GGA-PBE run on Fe4YLaB4 (space group P4/mmm) finished: atomic volume = 13.0 Å3/atom
r²SCAN run on scandium sesquiselenide (Sc2Se3) (space group Fddd) finished: atomic volume = 24.2 Å3/atom
r²SCAN run on LiCuZrS3 (space group Cmcm) finished: atomic volume = 18.3 Å3/atom
r2SCAN+rVV10 run on CdHgSiTe4 (space group I-4) finished: atomic volume = 33.7 Å3/atom
r²SCAN run on GaInTeO6 (space group P312) finished: atomic volume = 11.4 Å3/atom
r²SCAN run on potassium aluminium tetrafluoride (KAlF4) (space group P4/mbm) finished: atomic volume = 13.0 Å3/atom; vs lab value: volume = 13.04 Å³/atom (diffraction)
r2SCAN+D4 run on cadmium monouranate (CdUO4) (space group R-3m) finished: atomic volume = 12.5 Å3/atom; vs lab value: CdUO4 (Cmmm): volume = 14.09 Å³/atom (diffraction)
optB86b-vdW run on Rb2InBrCl2 (space group P4/nmm) finished: atomic volume = 35.4 Å3/atom
r2SCAN+rVV10 run on ZnSrAsP (space group P21/m) finished: atomic volume = 21.7 Å3/atom
HSE run on GaGeSbO6 (space group P312) finished: atomic volume = 10.2 Å3/atom
r2SCAN+rVV10 run on Fr2SiCl6 (space group Fm-3m) finished: atomic volume = 30.1 Å3/atom
GGA-PBEsol run on ThBa2S3 (space group P-3m1) finished: atomic volume = 27.6 Å3/atom
r2SCAN+rVV10 run on Cs3RhClF5 (space group P21/m) finished: atomic volume = 22.6 Å3/atom
r2SCAN+rVV10 run on La4Lu (space group R-3m) finished: atomic volume = 35.4 Å3/atom
GGA-PBE run on SnPd2Mg (space group Fm-3m) finished: atomic volume = 17.2 Å3/atom
r²SCAN run on NaLi3PdH4 (space group P-43m) finished: atomic volume = 13.2 Å3/atom
r2SCAN+rVV10 run on Ti2O3F2·4H2O (space group C2/m) finished: atomic volume = 9.2 Å3/atom
r²SCAN run on ZnBe2As2 (space group P-3m1) finished: atomic volume = 15.2 Å3/atom
r²SCAN run on Au3CaGe (space group P4/nmm) finished: atomic volume = 20.9 Å3/atom
r2SCAN+rVV10 run on Ti2CsNTe2 (space group P4/mmm) finished: atomic volume = 24.9 Å3/atom
r²SCAN run on CuLiSi (space group P-3m1) finished: atomic volume = 13.0 Å3/atom
r2SCAN+rVV10 run on ordered Rb0.5Na0.5I (space group R-3m) finished: atomic volume = 40.1 Å3/atom
r2SCAN+rVV10 run on ordered SiNI0.5Br0.5 (space group Pc) finished: atomic volume = 20.1 Å3/atom
r²SCAN run on TbNa3Cl6 (space group R-3) finished: atomic volume = 26.9 Å3/atom
r2SCAN+rVV10 run on CaBi2 (space group Cmcm) finished: atomic volume = 30.6 Å3/atom; vs lab value: volume = 30.82 Å³/atom (diffraction)
r²SCAN run on D03 triiron silicide finished: atomic volume = 11.1 Å3/atom; vs lab value: volume = 11.34 Å³/atom (diffraction)
r²SCAN run on HgAg2I2Br2 (space group C2) finished: atomic volume = 35.1 Å3/atom
r2SCAN+rVV10 run on Tl2Pd (space group I4/mcm) finished: atomic volume = 22.0 Å3/atom; vs lab value: volume = 21.58 Å³/atom (diffraction)
r²SCAN run on TiSnO4 (space group P2/c) finished: atomic volume = 11.0 Å3/atom
HSE run on Mg7H12F2 (space group Cm) finished: atomic volume = 15.4 Å3/atom
r2SCAN+rVV10 run on AuGeAs2Te5 (space group P2/m) finished: atomic volume = 29.0 Å3/atom
r2SCAN+rVV10 run on Cu4Na3S4 (space group C2/m) finished: atomic volume = 17.2 Å3/atom; vs lab value: Cu4Na3S4 (Pbam): volume = 17.96 Å³/atom (diffraction)